First-principles data

formula & symmetry & case & functional & remark & result & lab value \\
\hline
tantalum niobium oxide TaNb2O3 & P4/mmm & - & r²SCAN & - & volume per atom 12.5 Å³/atom & - \\
gallium telluride Ga2Te5 & I4/m & - & r2SCAN+rVV10 & - & density 5.87 g/cm³; decomposition energy ΔEd (compound minus competing phases) -15 meV/atom; E_coh 2.94 eV/atom & density 5.85 g/cm³ (tetragonal) \\
(110) ZnSi3P2 surface & Cmc21 & - & r²SCAN & - & surface energy σ 0.75 J/m² & - \\
silver tantalum telluride Ag3TaTe4 & P-43m & - & r2SCAN+rVV10 & - & shear elastic modulus 11 GPa; elastic modulus 27 GPa & - \\
K3SrScTi3O10 & Pm & - & r²SCAN & - & magnetic moment per atom 0.00 Bohr magnetons per atom & - \\
SrRhGa2Al4 intermetallic & P4/mmm & - & GGA-PBEsol & - & bulk modulus B 84 GPa & - \\
RuInGa2 intermetallic & P21/c & - & r2SCAN+rVV10 & - & volume per atom 18.9 Å³/atom & - \\
mercury molybdenum sulfide HgMo3S6 & P6322 & temperature: 900, bands: hse06, carriers: holes, doping: 19 & strained cells' stresses (r2SCAN+rVV10) & - & longitudinal modulus CL as entered in AMSET 58 GPa & - \\
cesium copper oxide CsCuO & P-3m1 & - & r2SCAN+U & - & volume per atom 24.6 Å³/atom & CsCuO (Ama2): volume 25.60 Å³/atom (diffraction) \\
AgCuBeSnTe4 & I-4 & - & HSE06+D3 & - & magnetic moment per atom 0.00 Bohr magnetons per atom & - \\
copper vanadium oxide CuVO3 & R3c & - & r2SCAN+U & - & formation energy -1.73 eV/atom & - \\
CuGaGeSiAsP3 & P1 & (111) surface & r²SCAN & may be polar & surface energy σ 0.93 J/m² & - \\
lithium beryllium phosphide LiBeP & P63mc & - & r²SCAN & - & bulk modulus B 83 GPa & - \\
magnesium zirconium sulfide MgZr2S4 & Fd-3m & - & r²SCAN & - & shear elastic modulus 22 GPa; elastic modulus 60 GPa & - \\
Fe2Pd & Fd-3m & - & r²SCAN & - & formation energy -0.01 eV/atom & - \\
K2Cu2(SeO3)3 & C2/m & - & r2SCAN+U & - & magnetic moment per atom 0.00 Bohr magnetons per atom & - \\
Bi2ZrO4F2 & I4/mmm & - & HSE & - & calculated electronic band gap 3.99 eV & - \\
lanthanum platinum selenide LaPt3Se4 & Pm-3n & - & r²SCAN & - & volume per atom 21.9 Å³/atom & - \\
TiNb3O6 & P6322 & - & r2SCAN+U & - & volume per atom 11.6 Å³/atom & - \\
barium cadmium cobalt oxide Ba3CdCo2O6 & C2 & temperature: 300 & Boltzmann equation in r2SCAN+U & - & average phonon linewidth-to-frequency ratio at room temperature from the Boltzmann transport equation with r2SCAN+U 4.00 %; off-diagonal share of the phonon thermal conductivity at room temperature in an r2SCAN+U BTE calculation 16.00 % & - \\
iron aluminum silicide FeAl2Si & P42/mnm & - & r²SCAN & - & maximum on-site magnetic moment 0.92 Bohr magnetons; saturation magnetization 0.18 T; absolute DOS spin polarization at EF 38 %; energy by which FM order is favored over the best competing order 26 meV per magnetic atom & - \\
ZnAl3GeN5 & P2221 & - & DD-r2SCANH with spin-orbit coupling & - & bandgap difference (lowest direct − fundamental, DD-r2SCANH) 0.00 eV & - \\
AlSi3O3N3 & Amm2 & - & r²SCAN & - & magnetic moment per atom 0.00 Bohr magnetons per atom & - \\
(010) K surface & P63/mmc & - & r²SCAN & - & work function Φ 2.35 eV & K (phase not stated): work function 2.3 eV (polycrystal, preferred literature value) \\